DFT results

MgMnGe (space group No. 129), -2.25% [001] uniaxial strain by GGA-PBE => unit-cell parameter a 3.904 angstrom, cell length c 6.365 angstrom, D_calc 5.199 g/cm^3, average nearest-neighbor distance 2.566 angstrom, shortest Mn–X distance (X in the first shell) 2.480 angstrom, maximum distance from Mn to its first-shell neighbors 2.865 angstrom [experimental value: unstrained MgMnGe (P4/nmm): a = 3.963, c = 6.55 Å (diffraction)]
Ga3B3N5As (space group Cm), +0.8% uniaxial strain along [100] by GGA-PBEsol => unit-cell parameter a 13.17 angstrom, cell parameter along the b axis 2.974 angstrom, cell length c 7.063 angstrom, D_calc 4.784 g/cm^3, average nearest-neighbor distance 1.643 angstrom, shortest N–X distance (X in the first shell) 1.378 angstrom
Cu2Ag5In3 (space group No. 6) by GGA-PBE => unit-cell parameter a 6.648 angstrom, cell parameter along the b axis 3.136 angstrom, cell length c 9.391 angstrom, D_calc 8.739 g/cm^3, average nearest-neighbor distance 2.760 angstrom, β angle of the conventional unit cell 101.2 degrees
AgCuCoO2 (space group No. 62) by PBE+U => unit-cell parameter a 8.155 angstrom, cell parameter along the b axis 3.018 angstrom, cell length c 10.46 angstrom
WTe2 (space group No. 31), -1% [010] uniaxial strain by r2SCAN+D3(BJ) => unit-cell parameter a 3.511 angstrom, cell parameter along the b axis 6.210 angstrom, cell length c 14.28 angstrom, D_calc 9.365 g/cm^3, average nearest-neighbor distance 2.742 angstrom, shortest W–X distance (X in the first shell) 2.708 angstrom [experimental value: WTe2 (orthorhombic Td, Pmn21): a = 3.496, b = 6.282, c = 14.073 Å (earlier experimental lattice parameter, on the paper's own axes); unstrained WTe2 (Pmn21): density = 9.43 g/cm³]
LaYSc2O6 (space group No. 156) by GGA-PBE => unit-cell parameter a 3.628 angstrom, cell length c 11.73 angstrom, D_calc 5.141 g/cm^3, average nearest-neighbor distance 2.181 angstrom
Hf2TiVO8 (space group No. 8), -1.5% [001] uniaxial strain by r²SCAN => unit-cell parameter a 12.65 angstrom, cell parameter along the b axis 3.867 angstrom, cell length c 6.635 angstrom, D_calc 6.208 g/cm^3, average nearest-neighbor distance 1.888 angstrom, shortest O–X distance (X in the first shell) 1.666 angstrom
CoB (space group No. 62) by GGA-PBE => unit-cell parameter a 5.176 angstrom, cell parameter along the b axis 3.064 angstrom, cell length c 3.923 angstrom, D_calc 7.446 g/cm^3, average nearest-neighbor distance 1.964 angstrom, shortest Co–X distance (X in the first shell) 2.085 angstrom [experimental value: a = 5.25, b = 3.042, c = 3.956 Å (powder X-ray diffraction, on the paper's own axes), density = 7.25 g/cm³ (single crystal, 291 K, specific gravity)]